First-principles data

## monoclinic Mg4S2SeTe (C2/m, monoclinic)
HSE06 results
remark: doubtful
me*: 0.29 m_0

## monoclinic PbK2Br4 (C2/m, monoclinic)
PBEsol results
vt (polycrystal): 1.327 km/s
Debye temperature derived from elastic moduli: 134.3 K

## Ca3S2Se (P-3m1), -3.6% biaxial strain in the (10-10) plane
PBEsol results
remark: without LO-TO splitting
ω_max(Γ): 320 cm^-1

## ScZr2Mg (I-4m2)
PET-OMAD-S (machine-learned potential) results
wavenumber of the lowest-lying optical phonon at the Brillouin zone centre (negative if imaginary): 139.0 cm^-1

## monoclinic ZnCd5Te2S2Se2 (Cm, monoclinic)
Stillinger-Weber (force field) results
K0: 55 GPa

## tetragonal Al4PAs3 (P-4m2, tetragonal), +1% biaxial strain in the (001) plane
PBEsol results
energy relative to the unstrained structure: 1.476 meV/atom
average in-plane stress (tensile positive): 1.082 GPa

## cubic Rh7Nb (Fm-3m, cubic)
r2SCAN results
E_f: -0.3 eV per atom

## rhombohedral Sn3NO4F3 (R3, rhombohedral), at 10 GPa
r2SCAN results
remark: without LO-TO splitting
ω_max(Γ): 1380 cm^-1

## tetragonal GaPt2Sc (P4/mmm, tetragonal)
optB88-vdW results
atomic volume: 17 Å^3/atom

## monoclinic In2KCsO2 (Cm, monoclinic)
PBEsol results
atomic volume: 25 Å^3/atom

## Ti2NbCuAl4 (Pmmm)
PBEsol results
atomic volume: 15 Å^3/atom

## SrO2 (Immm), -1% uniaxial strain along [100]
PBEsol results
atomic volume: 15 Å^3/atom
observed: unstrained SrO2 (I4/mmm): volume = 13.76 Å³/atom (diffraction)

## 4H-carborundum (P63mc, hexagonal), -3.6% biaxial strain in the (0001) plane
HSE06 results
calculated direct band gap: 4.284 eV
observed: unstrained SiC (cubic, F-43m): smallest direct gap = 6.0 eV (300 K)

## BaPt4Cd (F-43m), +2% biaxial strain in the (001) plane
r2SCAN results
remark: without LO-TO splitting
ω_max(Γ): 188 cm^-1

## trigonal Ga2In4P5As (P3m1, trigonal)
PBEsol results
remark: doubtful: the gap is so narrow that the bands may be crossed or inverted
calculated direct band gap: 0.117 eV

## CsAu (Fm-3m)
LDA results
calculated Eg: 1.5 eV
observed: CsAu (Pm-3m): optical gap = 2.6 eV (optical absorption)

## wurtzite AlAs (P63mc), +2.4% uniaxial strain along [0001], other dimensions held
AM05 results
calculated direct band gap: 1.567 eV
observed: unstrained AlAs (zinc blende, F-43m): smallest direct gap = 3.03 eV (300 K)

## CaHOF (Pmn21)
PBEsol results
average ε∞: 2.498
long-wavelength refractive index n∞ averaged over polarisation directions: 1.581

## tetragonal AuIrTi4 (P4/mmm, tetragonal), on the lattice of Ti4IrCu
PBEsol+SOC results
density of states within about 0.2 eV of the Fermi energy: 0.498 states/eV per atom

## trigonal Rh2RuSc3 (P-3m1, trigonal)
PET-OMAD-S (machine-learned potential) results
atomic volume: 16 Å^3/atom

## orthorhombic AlGa4In2Sb7 (Imm2, orthorhombic)
r2SCAN results
E_f: -0.2 eV per atom

## cubic InAu4Sr (F-43m, cubic)
rev-vdW-DF2 results
E_f: -0.4 eV per atom

## rhombohedral InSc2Se (R3m, rhombohedral)
mBEEF results
density of states within about 0.2 eV of the Fermi energy: 0.640 states/eV per atom
average Fermi velocity: 3.347 10⁵ m/s

## hexagonal AlWB4 (P6/mmm, hexagonal)
PBEsol results
second-order elastic constant C33: 428.8 GPa
second-order elastic constant C44: 70.34 GPa
ν (Hill average): 0.262
longitudinal wave speed cL in a polycrystal: 7.207 km/s
vt (polycrystal): 4.093 km/s
Debye temperature derived from elastic moduli: 661.8 K

## orthorhombic WTiSi2O8 (Imm2, orthorhombic)
r2SCAN+rVV10 results
net spin moment: 0.2 μB per atom

## monoclinic ScYNa2S4 (P2/m, monoclinic)
optPBE-vdW results
calculated Eg: 1.9 eV

## orthorhombic GaCu2Sr2 (Immm, orthorhombic)
PBEsol results
K0: 35 GPa

## triclinic TlHTe (P-1, triclinic)
SevenNet-l3i5+D3(BJ) (machine-learned potential) results
atomic volume: 29 Å^3/atom

## rhombohedral Cu4Mg3S5Se2 (R3m, rhombohedral)
r2SCAN results
mass density: 3.762 g/cm^3
mean distance to the closest neighbouring atom: 2.335 Å
lattice parameter a: 3.831 Å
c-axis lattice parameter: 67.23 Å
avg. NN distance at the Cu site (4 neighbors): 2.302 Å

## MgLaNO (Pmc21)
SevenNet-0 (machine-learned potential) results
atomic volume: 17 Å^3/atom

## Ni2GeSb (P-6m2)
PBEsol results
remark: doubtful
density of states within about 0.2 eV of the Fermi energy: 0.502 states/eV per atom

## cubic K2RbP (Fm-3m, cubic)
PBEsol results
K0: 17 GPa